## ThMoB4 (No. 65)
r2SCAN results
crystallographic density Dx: 9.031 g/cm3
nearest-neighbor distance averaged over all atoms: 2.057 angstrom
unit cell dimension a: 7.491 angstrom
unit-cell parameter b: 9.624 angstrom
length of lattice vector c: 3.787 angstrom
average Mo-site bond length (11 nearest neighbors): 2.448 angstrom
lab value: density = 9.05 g/cm³ (X-ray density, X-ray diffraction), a = 7.481, b = 9.658, c = 3.771 Å (diffraction, on the paper's own axes)

## ordered Cd0.4Zn0.6S0.6Se0.4 (No. 160)
PBEsol results
unit cell dimension a: 3.994 angstrom
length of lattice vector c: 49.33 angstrom
crystallographic density Dx: 4.935 g/cm3
nearest-neighbor distance averaged over all atoms: 2.409 angstrom

## Sr2TiMnO6 (No. 123), under biaxial strain of -1.6% in the (001) plane
PBEsol results
remark: not the ground state
perpendicular strain ε⊥ along the (001) normal: 0.999 %

## ScAlO3 (No. 12)
WC results
electron band mass: 1.33 m0

## HgTe (No. 181)
Stillinger-Weber (force field) results
lowest q = 0 optical phonon frequency ν_opt (minus sign if imaginary): 15.10 cm-1

## HfZrSe2Te2 (P2/m), +2.4% uniaxial strain along [001]
rVV10 results
N(E) within ~0.2 eV of EF: 0.164 states/eV per atom
elastic strain energy: 3.929 meV per atom
tension-positive uniaxial stress: 1.843 GPa

## w-BN (P63mc)
LDA results
lowest q = 0 optical phonon frequency ν_opt (minus sign if imaginary): 474.8 cm-1
mean high-frequency relative permittivity: 4.573
lab value: BN (F-43m): electronic permittivity = 4.46

## YScN2 (No. 123), uniaxially strained by -3% along [100]
PBE results
elastic strain energy: 12.52 meV per atom
tension-positive uniaxial stress: -10.24 GPa

## MnFe2Ni9 (P-3m1)
MEAM (force field) results
lowest q = 0 optical phonon frequency ν_opt (minus sign if imaginary): 132.5 cm-1

## ordered Co2Hf0.5Zr0.5Si2 (No. 12)
LDA results
remark: doubtful: it includes the strain energy of another functional's geometry
E_f: -0.87 eV/atom

## Hf3Si5C8 (No. 81)
PET-OMAD-S (machine-learned potential) results
lowest q = 0 optical phonon frequency ν_opt (minus sign if imaginary): 83.72 cm-1

## Hf2ZrCN2 (No. 139)
PBEsol results
ρ × λ parallel to the c axis: 19.03 10⁻¹⁶ Ω m²

## BaSi2 (No. 62)
PBEsol results
calculated Eg: 0.63 eV
lab value: band gap = 1.3 eV (orthorhombic, BaSi2 type, 300 K, indirect; one of two listed values)

## Hg2NF (No. 160)
r2SCAN results
N(E) within ~0.2 eV of EF: 0.265 states/eV per atom
Fermi velocity averaged over the Fermi surface: 2.758 10⁵ m/s

## Ti3Mo3C4Si2 (P3m1)
SevenNet-l3i5 (machine-learned potential) results
lowest q = 0 optical phonon frequency ν_opt (minus sign if imaginary): 49.94 cm-1

## Ba3ZrTi2O9 (No. 123), shear strain of +3% between the [110] and [001] directions
r2SCAN results
remark: doubtful
hole eff. mass (directional harmonic avg.): 1.318 m0

## HfNb2WN2 (No. 99)
PET-OMat-S (machine-learned potential) results
lowest q = 0 optical phonon frequency ν_opt (minus sign if imaginary): 91.52 cm-1

## Fe2CO (R-3m)
PET-OMat-S (machine-learned potential) results
compression modulus: 104 GPa

## PbSnHf2O6 (No. 123)
MACE-MPA-0 (machine-learned potential) results
remark: without LO-TO splitting
ω_max(Γ): 747 cm-1

## Mg2SnGeO6 (R3)
PBE results
atomic volume: 10.7 Å³/atom

## Na2Zn3GeAs4 (C222)
PBEsol results
crystallographic density Dx: 4.775 g/cm3
nearest-neighbor distance averaged over all atoms: 2.670 angstrom
unit cell dimension a: 5.626 angstrom
unit-cell parameter b: 13.48 angstrom
length of lattice vector c: 5.636 angstrom
average Na-site bond length (20 nearest neighbors): 3.695 angstrom

## Al3Sn (No. 139)
PET-OMat-S (machine-learned potential) results
remark: without LO-TO splitting
ω_max(Γ): 222 cm-1

## ordered Cd0.5Hg0.5S (No. 115)
LDA results
C44: 25.28 GPa
ν (Hill average): 0.380
longitudinal sound velocity vl (polycrystalline): 3.698 km/s
transverse wave speed cT in a polycrystalline solid: 1.629 km/s
Debye temperature from elastic constants: 188.3 K

## Na12In2CuAgO8 (No. 38)
PBE results
N(E) within ~0.4 eV of EF: 0.146 states/eV per atom